First-principles data

Ti2NbVO8 (space group Cmm2), +1.2% uniaxial strain along [010] by PBE (remark: doubtful: the average over energy may be far from the value at the Fermi level itself, and can even change the other way) -> DOS within ~0.4 eV of E_F 0.371 states/eV per atom, spin polarization ratio near the Fermi energy 81.32 %
WRuO4 (space group Cmmm), -2.25% biaxial strain in the (100) plane by PBEsol -> V/N 10.3 Å³ per atom
NbHf2TiS8 (space group Cmm2, orthorhombic) by optB88-vdW -> DOS within ~0.4 eV of E_F 0.445 states/eV per atom
V2Se8I (space group I422, tetragonal) by PBE -> V/N 27.2 Å³ per atom
MgNiCr4O8 (space group F-43m), +2.4% biaxial strain in the (111) plane by PBEsol -> V/N 10.4 Å³ per atom
MnOTe (space group Imm2, orthorhombic), +1% biaxial strain parallel to (001) by PBE -> calculated energy gap 0.00 eV
GaIn2PAs2 (space group Imm2, orthorhombic), +1% biaxial strain parallel to (100) by PBE -> longest As–neighbour distance in the first coordination sphere 2.663 Å, (100) out-of-plane strain -0.581 %
lead metagermanate (PbGeO3) (space group Pm-3m, cubic) by WC -> calculated energy gap 0.00 eV [expt.: PbGeO3 (phase not stated): optical gap 3.94 eV (powder, nanostructure, flower-like microstructures of nanorods 100-300 nm wide, optical absorption edge)]
rock-salt GaAs (space group Fm-3m) by SCAN -> B_0 83 GPa [expt.: GaAs (cubic, F-43m): bulk modulus 75 GPa]
TiGeSi2N4O2 (space group P1, triclinic), +2% strain along the [010] axis, no transverse cell relaxation by HSEsol -> calculated smallest direct gap 4.072 eV
CuNi2Co (space group P-6m2, hexagonal), at the lattice parameters of CoAg2Cu by r2SCAN -> calculated energy gap 0.00 eV
Zn3CdSeTe3 (space group P3m1, trigonal) by r2SCAN -> θ_D^el 211.9 K
cubic barium plumbate by PBE -> ΔE relative to Imma 36.10 meV/atom
LuAlO3 (space group Imma), +4.5% shear strain between [100] and [010] by PBEsol -> directional harmonic mean hole mass ⟨1/m_h*⟩⁻¹ 1.013 m₀, energy relative to the unstrained structure 5.797 meV/atom, τ_shear 4.237 GPa
CuLiH2 (space group R-3m, rhombohedral), input structure in space group C2/m by MACE-MPA-0 (machine-learned potential) -> B_0 27 GPa
ZrNbN2 (space group P-6m2, hexagonal) by PET-MAD-S 1.6 (machine-learned potential) -> V/N 11.3 Å³ per atom
MoWSSe3 (space group Pmn21, orthorhombic), -0.5% biaxial strain parallel to (010) by PET-MAD-S 1.6+D3(BJ) (machine-learned potential) -> V/N 19.9 Å³ per atom
SnGe3Si2N8 (space group Pm, monoclinic) by PBE -> average electron effective mass 0.29 m₀
TiTa3NbC5 (space group Imm2), +0.75% uniaxial strain along [001] by PBE -> lattice constant a 3.147 Å, length of lattice vector b 4.440 Å, cell length c 15.87 Å, volumetric mass density 11.14 g/cm3, nearest-neighbor distance averaged over all atoms 2.215 Å, shortest Ta–X distance (X in the first shell) 2.215 Å
Ni3CoGe2Si2 (space group Pm, monoclinic) by PET-OMat-S (machine-learned potential) -> V/N 12.8 Å³ per atom
TiHf2TaSi4 (space group Pmmm) by PET-OMat-S (machine-learned potential) -> V/N 16.5 Å³ per atom
Zn3Zr (space group Fm-3m, cubic) by PBE -> polycrystalline shear wave velocity 2.000 km/s, θ_D^el 263.7 K
zirconium mononitride (ZrN) (space group P63/mmc, hexagonal) by WC -> V/N 11.9 Å³ per atom [expt.: ZrN (Fm-3m): volume 11.99 Å³/atom (diffraction)]
fcc platinum by rSCAN -> V/N 15.4 Å³ per atom [expt.: volume 15.08 Å³/atom (diffraction)]